Simulation summary

1. Ni3In2Si3O12 (No. 62): r²SCAN volume per atom 11 Å³/atom
2. Cs3Tb2Te2BrCl4 (No. 59): r2SCAN+rVV10 splitting between the lowest and next conduction bands at the conduction band minimum 0.02 eV, closest approach in energy of the top valence band to the next lower band around the VBM 0.00 eV, smallest principal effective mass of holes 0.30 m_e, energy separation between the VBM and the opposite-spin valence band edge 0.00 eV, energy separation between the highest and second-highest valence bands at the VBM k-point 0.01 eV
3. rhombohedral aluminum carbide: r²SCAN modulus of elasticity in shear 124 GPa, Young modulus 300 GPa
4. HfTi3N4 (No. 65), (010) surface, slab: large: r²SCAN ΔE_H* (r2SCAN) -0.34 eV
5. VRu6Ir2 (No. 63), (010) surface: r²SCAN electron work function 4.8 eV
6. Mg2RuH6 (No. 225): HSE06 computed bandgap 4.5 eV
7. CsPb3O6 (No. 63): r²SCAN volume per atom 22 Å³/atom
8. MgCdTe2 (No. 164): r2SCAN+rVV10 bulk modulus B 54 GPa
9. TlIn7N8 (P3m1): HSE06 computed bandgap 0.4 eV
10. Al2MoO6 (No. 136), (110) surface: r²SCAN γ_surf 0.8 J/m^2
11. pyrite-type palladium(II) fluoride: r2SCAN0 volume per atom 13 Å³/atom [experiment: PdF2 (P42/mnm): volume = 13.64 Å³/atom (diffraction)]
12. Hf2Zr3Ge5 (No. 62): r²SCAN bulk modulus B 134 GPa
13. Ba4Fe3Cr(SO4)8 (No. 1): r2SCAN+U max. atomic moment 3.47 μ_B, μ0M 0.00 T, ferromagnetic stabilization energy relative to the lowest competing magnetic order -1 meV per magnetic atom
14. Cs8Sn7PoI8O48 (P3): the Bethe-Salpeter equation (on r2SCAN's bands) S1 exciton binding energy (BSE) 0.781 eV, singlet–triplet energy gap ΔEST 340.1 meV
15. InGaTa4Te4 (C2/m): r²SCAN formation energy -0.4 eV/atom
16. GdAsO4 (gadolinium arsenate) (No. 141): r2SCAN, at 300 K with vibrations vibrationally corrected r²SCAN volume at 300 K 13.66 Å³/atom
17. YCu7O12 (No. 204): r²SCAN modulus of elasticity in shear 98 GPa, Young modulus 255 GPa
18. TiAl2 (No. 141), (116) surface: the study of adsorption in HSE06+D4 (starting from r2SCAN's structures) energy change on hydrogen adsorption using the HSE06 hybrid functional with Grimme's D4 dispersion -0.95 eV, energy change on nitrogen adsorption using the HSE06 hybrid functional with Grimme's D4 dispersion -2.24 eV, hydrogen adsorption energy minus nitrogen adsorption energy using HSE06 with the D4 dispersion correction 1.29 eV
19. Cr2GeO6 (No. 62): r²SCAN bulk modulus B 136 GPa
20. Na2SiB3 (No. 166): HSE06 computed Eg (direct) 1.73 eV
21. Na2ZnH2Te (Pnma), neutral Zn vacancy: r2SCAN+rVV10 ΔM_tot per vacancy 0.00 μ_B
22. YAl2Ge2 (No. 164), (01-11) surface: r²SCAN electron work function 3.5 eV
23. YbCl2 (ytterbium(II) chloride) (No. 136): HSE06 volume per atom 30 Å³/atom [experiment: YbCl2 (Pbca): volume = 25.61 Å³/atom (diffraction)]
24. SrTh13RuS13 (No. 123): r²SCAN bulk modulus B 113 GPa